Benchmark for BaZr(IO3)6 (P-1)

### Volume
| source | value | notes |
|---|---|---|
| DFT (r2SCAN) | 16.9 Å³/atom | calculated |
| lab | 16.63 Å³/atom | 298 K, diffraction |